Simulation summary

In experiments on GaSe (P63mc), the band gap is 3.0 eV (film, 2 layers, 77 K, scanning tunnelling spectroscopy). Within RS-DDH, delta-GaSe (P63mc) is found to have a calculated bandgap energy of 1.90 eV. monoclinic Na₂In₃Br₄Cl (C2/m) was studied in HSE06 (remark: doubtful: it includes the strain energy of another functional's geometry), where its mixing energy relative to Na₂In₃Br₅ and Na₂In₃Cl₅ in the C2/m structure equals 5.593 meV per atom. trigonal Pb₃Zr₂HfO₉ (P3m1) was studied in LDA, where its electron effective mass equals 0.36 m_0. Within PBEsol, CsHS (P21/m) (+1% biaxial strain in the (010) plane) is found to have a strain energy E_s of 0.336 meV per atom and an average in-plane stress (σ_xx + σ_yy)/2 (tensile > 0) of 0.188 GPa. Within PET-OMat-S (machine-learned potential), tetragonal Os₄Al₃Si (P4/mmm) is found to have a formation enthalpy of -0.40 eV atom⁻¹. As measured, MgZn3Te4 (alloy, F-43m) has a band gap of 2.4 eV (UV-vis-NIR transmittance). rhombohedral MgZn₃Te₄ (R3m) was studied in PBEsol, where its calculated bandgap energy equals 1.28 eV. Within r2SCAN+rVV10, HfZrCl4 (Pm) (remark: doubtful: it includes the strain energy of another functional's geometry) is found to have a mixing energy relative to ZrCl₂ and HfCl₂ in the R3m structure of 0.045 meV per atom. Within RS-DDH, Rb2BrI (R-3m) is found to have a calculated lowest direct bandgap of 6.244 eV. monoclinic InAl₂S₃ (C2/m) was studied in LDA, where its orientationally averaged effective hole mass (harmonic average) equals 1.324 m_0. AuInSn (P42/mmc) was studied in r2SCAN+D3(BJ)+SOC, where its formation enthalpy equals -0.20 eV atom⁻¹. Within HSE06, WNbAl10 (P312) is found to have a calculated bandgap energy of 0.00 eV. Within rVV10, triclinic Al₂Sn₂Si₂O₁₁ (P1̄) is found to have a K_0 of 40 GPa.